compound, space group, case, method, remark, result, lab value
CuRuTi2, P4/mmm, -, DFT-PBEsol, -, density of states within about 0.2 eV of the Fermi level 0.972 states/eV per atom; mean Fermi velocity 2.577 10⁵ m/s; shear modulus (Hill average) 67.00 GPa; Young's modulus (Hill average) 179.1 GPa; elastic constant C11 282.2 GPa; elastic constant C12 147.8 GPa, -
Al3Pt2, P-3m1, "+3% equibiaxial strain in (0001), other strain components zero", PW91, -, "density of states within about 0.2 eV of the Fermi level 0.192 states/eV per atom; energy relative to the unstrained cell 28.95 meV/atom; mean in-plane stress, positive in tension 8.844 GPa", -
hcp Zn, P63/mmc, at 12 GPa, DFT-PBE, -, density of states within about 0.2 eV of the Fermi level 0.193 states/eV per atom, -
V, Im-3m, -, DFT (LDA), -, density of states within about 0.2 eV of the Fermi level 1.664 states/eV per atom; mean Fermi velocity 4.243 10⁵ m/s, -
C15 W2Hf, -, -, optB88-vdW, -, density of states within about 0.2 eV of the Fermi level 0.436 states/eV per atom, -
Hg2S, Pn-3m, -, LAK, doubtful, density of states within about 0.2 eV of the Fermi level 0.703 states/eV per atom, -
TiAl, P63/mmc, -, LDA (VWN), -, density of states within about 0.2 eV of the Fermi level 1.191 states/eV per atom; mean Fermi velocity 3.011 10⁵ m/s, -
Mo, Im-3m, under biaxial strain of -0.8% in the (001) plane, DFT-PBEsol, -, "density of states within about 0.2 eV of the Fermi level 0.620 states/eV per atom; mean Fermi velocity 8.063 10⁵ m/s; Drude plasma energy (mean over directions) 8.940 eV; Drude plasma energy (in the basal plane) 8.943 eV; Drude plasma energy (along c) 8.933 eV; resistivity times mean free path, ρλ (mean over directions) 5.786 10⁻¹⁶ Ω m²", "Mo (Im-3m): product of resistivity and mean free path = 7.7 10⁻¹⁶ Ω m² (film, 295 K, by Fuchs' model, Fuchs-Sondheimer fit of resistivity against thickness); unstrained Mo (Im-3m): plasma energy = 7.2 eV (295 K, Drude fit), plasma energy = 7.5 eV"
rock-salt NbC, Fm-3m, -, DFT (LDA), -, density of states within about 0.2 eV of the Fermi level 0.353 states/eV per atom; mean Fermi velocity 8.248 10⁵ m/s, -
alpha-Ta, -, at 3 GPa, optB88-vdW, -, "density of states within about 0.2 eV of the Fermi level 1.350 states/eV per atom; mean Fermi velocity 5.987 10⁵ m/s; Drude plasma energy (mean over directions) 9.023 eV; resistivity times mean free path, ρλ (mean over directions) 4.132 10⁻¹⁶ Ω m²", "Ta (Im-3m) at ambient pressure: plasma energy = 7.2 eV (295 K, Drude fit)"
Pt7Li, Fm-3m, -, DFT-r2SCAN, -, density of states within about 0.2 eV of the Fermi level 1.059 states/eV per atom, -
YGa2, P6/mmm, -, PBE+rVV10L, -, density of states within about 0.2 eV of the Fermi level 0.418 states/eV per atom; mean Fermi velocity 6.341 10⁵ m/s, -
hcp Lu, -, -, MS2, -, density of states within about 0.2 eV of the Fermi level 1.609 states/eV per atom; mean Fermi velocity 3.109 10⁵ m/s, -
Sn2Cu3Pd3, P-6m2, fixed Ni3Cu3Sn2 cell, DFT-r2SCAN, -, density of states within about 0.2 eV of the Fermi level 0.347 states/eV per atom, -
antiperovskite Lu3InN, Pm-3m, -, DFT-PBEsol, -, density of states within about 0.2 eV of the Fermi level 0.368 states/eV per atom; shear modulus (Hill average) 78.44 GPa; Young's modulus (Hill average) 188.0 GPa; elastic constant C11 218.1 GPa; elastic constant C12 46.76 GPa; elastic constant C44 73.95 GPa, -
RuHf2C, P63/mmc, -, DFT-PBEsol, -, density of states within about 0.2 eV of the Fermi level 0.623 states/eV per atom; shear modulus (Hill average) 95.16 GPa; Young's modulus (Hill average) 246.8 GPa; elastic constant C11 340.4 GPa; elastic constant C12 105.8 GPa; elastic constant C13 137.5 GPa, -
TaZrSi, Ima2, -, DFT-r2SCAN, -, density of states within about 0.2 eV of the Fermi level 0.512 states/eV per atom, -
TiAgCuAl, P4mm, -, DFT-r2SCAN, -, density of states within about 0.2 eV of the Fermi level 0.617 states/eV per atom; mean Fermi velocity 3.972 10⁵ m/s, -
Ti3AlC, Pm-3m, -0.75% biaxial strain in the (001) plane, DFT-PBEsol, -, "density of states within about 0.2 eV of the Fermi level 0.572 states/eV per atom; Drude plasma energy (mean over directions) 3.137 eV; Drude plasma energy (in the basal plane) 3.089 eV; Drude plasma energy (along c) 3.229 eV; resistivity times mean free path, ρλ (mean over directions) 15.87 10⁻¹⁶ Ω m²; resistivity times mean free path, ρλ (in the basal plane) 16.31 10⁻¹⁶ Ω m²", -
Rh2LaB2C, I4/mmm, -, WC, -, density of states within about 0.2 eV of the Fermi level 0.384 states/eV per atom, -
NbSiAs, P4/nmm, under biaxial strain of -2.4% in the (001) plane, DFT-PBEsol, -, "density of states within about 0.2 eV of the Fermi level 0.190 states/eV per atom; Drude plasma energy (mean over directions) 2.135 eV; Drude plasma energy (in the basal plane) 2.277 eV; Drude plasma energy (along c) 1.817 eV; resistivity times mean free path, ρλ (mean over directions) 49.29 10⁻¹⁶ Ω m²; resistivity times mean free path, ρλ (in the basal plane) 41.47 10⁻¹⁶ Ω m²", -
B2 CuSc, Pm-3m, -, DFT (LDA), -, "density of states within about 0.2 eV of the Fermi level 0.647 states/eV per atom; mean Fermi velocity 5.032 10⁵ m/s; Drude plasma energy (mean over directions) 5.359 eV; resistivity times mean free path, ρλ (mean over directions) 9.268 10⁻¹⁶ Ω m²", -
EuGe2-type CaSi2, -, -, vdW-DF-C09, -, density of states within about 0.2 eV of the Fermi level 0.183 states/eV per atom; mean Fermi velocity 6.457 10⁵ m/s; energy relative to the R-3m structure 4.50 meV/atom, -
WNbCSi, Pmm2, -, revTPSS, -, density of states within about 0.2 eV of the Fermi level 0.443 states/eV per atom; mean Fermi velocity 4.013 10⁵ m/s, -
fcc Ca, -, -, DFT-r2SCAN, -, "density of states within about 0.2 eV of the Fermi level 1.176 states/eV per atom; mean Fermi velocity 4.595 10⁵ m/s; Drude plasma energy (mean over directions) 4.629 eV; resistivity times mean free path, ρλ (mean over directions) 12.84 10⁻¹⁶ Ω m²", -
alpha-Ta2C, P-3m1, at 3 GPa, rSCAN, -, density of states within about 0.2 eV of the Fermi level 0.228 states/eV per atom, -
beta-AlLi, Fd-3m, "+3% [111] uniaxial strain, lateral dimensions fixed", PW91, -, "density of states within about 0.2 eV of the Fermi level 0.175 states/eV per atom; mean Fermi velocity 5.744 10⁵ m/s; Drude plasma energy (mean over directions) 3.027 eV; Drude plasma energy (along c) 3.497 eV; resistivity times mean free path, ρλ (mean over directions) 35.80 10⁻¹⁶ Ω m²; resistivity times mean free path, ρλ (in the basal plane) 44.62 10⁻¹⁶ Ω m²", -
rock-salt TaC, Fm-3m, at 4 GPa, DFT (LDA), -, density of states within about 0.2 eV of the Fermi level 0.305 states/eV per atom; mean Fermi velocity 9.745 10⁵ m/s, -
full-Heusler InNi2Zr, -, -, SCAN, -, density of states within about 0.2 eV of the Fermi level 0.752 states/eV per atom; mean Fermi velocity 3.612 10⁵ m/s, -
GaAlSb2, C222, -, DFT-r2SCAN, -, "density of states within about 0.2 eV of the Fermi level 0.339 states/eV per atom; mean Fermi velocity 10.85 10⁵ m/s; Drude plasma energy (mean over directions) 7.393 eV; resistivity times mean free path, ρλ (mean over directions) 11.60 10⁻¹⁶ Ω m²", -
TaTiC2, P4/mmm, -, RPBE, -, density of states within about 0.2 eV of the Fermi level 0.292 states/eV per atom; mean Fermi velocity 7.056 10⁵ m/s, -
Ga3PBi2, I-4m2, -, DFT-r2SCAN, doubtful, density of states within about 0.2 eV of the Fermi level 0.044 states/eV per atom, -